Simulation summary

Crystal  Space group  Case  Method  Remark  Result  lab value
InGaAsSb  R3m  (11$\bar{2}$0) surface, 6.4 Å thick film  DFT (PBE)  doubtful: it includes the strain energy of another functional's geometry  surface formation energy 0.30 J m⁻²  -
TaSiC2  P3m1  Al substituting for Si (site 3 of 3), 1 in 9  DFT-LDA  -  lattice parameter a 3.202 Å; length of lattice vector c 16.33 Å; ⟨d⟩ from the doped site to its 4 NNs 2.030 Å; change in average atomic volume 0.905 %  -
TiMoCo$_{2}$Si$_{2}$  Pmn2$_{1}$  (1 0 0) surface, 3.6 Å thick film  r2SCAN meta-GGA  doubtful: it includes the strain energy of another functional's geometry  surface formation energy 2.82 J m⁻²  -
InAl$_{2}$P$_{2}$As  P3m1  (11$\bar{2}$0) surface, 4.0 Å thick film  HSE06@PBE  -  theoretical band-gap energy 2.70 eV  -
GeSnO$_{4}$  P2$_{1}$/c  (0 0 1) surface, 10.3 Å thick film  HSE06@PBE  -  electron affinity (EA) 5.94 eV  -
Mg$_{2}$ZnO$_{3}$  Immm  (0 0 1) surface, 13.6 Å thick film  rigid-ion Morse (force field)  -  surface formation energy 1.99 J m⁻²  -
alpha-Si$_{3}$N$_{4}$  -  -  rev-vdW-DF2  doubtful: it includes the strain energy of another functional's geometry  E$_{f}$ -1.23 eV/atom  formation enthalpy = -828.7 kJ/mol, or -1.227 eV/atom (powder, 298.15 K, fluorine combustion calorimetry)
Ta$_{2}$NbN$_{3}$  Amm2  -  DFT (PBEsol)  without LO-TO splitting  top zone-centre optical mode 591 cm-1  -
NbSe$_{2}$  P6$_{3}$/mmc  freestanding sheet, 4-layer-thick film  rev-vdW-DF2  -  density of states within about 0.2 eV of the Fermi energy 0.909 states/eV per atom  -
Sb$_{2}$S$_{3}$  R$\bar{3}$m  freestanding sheet, 3-layer-thick film  PBE+D3  -  ionization potential 5.61 eV  -
ScInN$_{2}$  R$\bar{3}$m  (11$\bar{2}$0) surface, 9.8 Å thick film  DFT (PBEsol)  -  ionization potential 4.26 eV  -
Sn$_{4}$S$_{5}$Se$_{3}$  P1  Sb atom occupying a Se lattice site (site 1 of 3), 1 out of 6  PBE+D3(BJ)  doubtful  total spin magnetic moment of the cell 0.222 μB; largest single-site spin moment (m$_{max}$) 0.043 μB  -
quartz (SiO$_{2}$)  P3$_{2}$21  (0001) surface, 10.9 Å thick film  PET-MAD-S 1.6 (machine-learned potential)  -  surface formation energy 2.54 J m⁻²  SiO2 (quartz, P3121): mean surface energy = 0.78 J/m² (powder)
NiAs-type CrTe  P6$_{3}$/mmc  (11$\bar{2}$0) surface, 8.1 Å thick film  MACE-MPA-0 (machine-learned potential)  -  surface formation energy 0.50 J m⁻²  -
InAlS$_{3}$  P6$_{3}$/mmc  neutral vacancy on the Al sublattice, calculated in a cell of 30 atoms  DFT-LDA  -  theoretical maximum bandgap in the neighbourhood of the Fermi energy 1.171 eV; theoretical E$_{LUMO}$ − E$_{HOMO}$ 0.000 eV  -
SrHfBi$_{4}$Sb$_{2}$  P$\bar{4}$m2  -  PET-OMat-S (machine-learned potential)  -  highest zone-center phonon frequency of the computed cell 105.2 cm-1  -
Ge$_{3}$Si$_{11}$C$_{2}$  Cm  -  optB88-vdW  -  density of states within about 0.4 eV of the Fermi energy 0.111 states/eV per atom  -
TiPb$_{2}$S$_{6}$  P$\bar{3}$m1  In atom occupying a Pb lattice site, 1 out of 8  PBE+D3(BJ)  -  lattice parameter a 3.693 Å; length of lattice vector c 16.43 Å; ⟨d⟩ from the doped site to its 6 NNs 2.611 Å; change in average atomic volume -2.353 %  -
WReSe4  Cm  sheet, 2 layers  r2SCAN meta-GGA  -  workfunction 4.23 eV  -
BN  -  Si atom occupying a B lattice site in a sheet, 1 out of 16  HSE06@PBE  -  theoretical maximum bandgap in the neighbourhood of the Fermi energy 2.720 eV; theoretical E$_{LUMO}$ − E$_{HOMO}$ 2.720 eV; total spin magnetic moment of the cell 1 μB; largest single-site spin moment (m$_{max}$) 0.247 μB  -
SnSSe  -  As substituting for Se in a sheet, 8.33% As  HSE06 hybrid DFT  doubtful: the k-mesh, or the interpolation on it, may be too coarse  ionization potential 6.25 eV  -
TiHfSe$_{4}$  P$\bar{3}$m1  -  DFT-LDA  -  density of states within about 0.4 eV of the Fermi energy 0.260 states/eV per atom  -
In  P6$_{3}$/mmc  (0001) surface, 19.0 Å thick film  rSCAN  -  density of states within about 0.2 eV of the Fermi energy 0.461 states/eV per atom  -
NbC  F$\bar{4}$3m  -  r2SCAN meta-GGA  -  density of states within about 0.2 eV of the Fermi energy 0.428 states/eV per atom; Fermi-surface average of v$_{F}$ 5.985 10⁵ m/s  -